Calculated properties

- GaAlN2 (space group Cm), (010) surface, 6.3 Å film: revPBE+D3 electron affinity 3.33 eV
- rutile-type OsO₂(1 0 0) surface, 4.5 Å film: DFT-PBEsol calculated electronic band gap 0.00 eV
- LiAsSe2 (space group C2/m): DFT (r2SCAN) volume 22.4 Å³/atom [experiment: LiAsSe2 (Cc): volume = 21.74 Å³/atom (100 K, diffraction)]
- SrNi₂Ge₂(1 0 1) surface (space group No. 139), 7.7 Å film: PET-OMat-S (machine-learned potential) E_surf 0.90 J/m^2
- Bi₂InSbTe₃Se₃ (space group No. 8), nanosheet, 1 layer: PBE+D3(BJ) cleavage energy 0.42 J/m^2
- EuGe2-type CaSi₂ (space group No. 164), neutral Si vacancy, 27-atom cell, Ca-rich: PET-OMAD-S (machine-learned potential) defect formation enthalpy ΔH_f -0.05 eV
- CrSeTe (space group P3m1), sheet, 1 layer: rev-vdW-DF2 density of states N(E) averaged over approximately E_F ± 0.2 eV 0.553 states/eV per atom, near-E_F spin polarization 64.90 %, max. atomic spin moment m_s 2.586 μ_B
- InBP₂(112̄0) surface (space group No. 160), 3.6 Å film: DFT-PBE (remark: doubtful: it includes the strain energy of another functional's geometry) E_surf 0.08 J/m^2